Computed values

Na1 O8 Ta3 (P2$_{1}$/m)
functional: r²SCAN
V/N: 16 Å^3/atom
measured: Na1 O8 Ta3 (Ibam): volume = 11.05 Å³/atom (diffraction)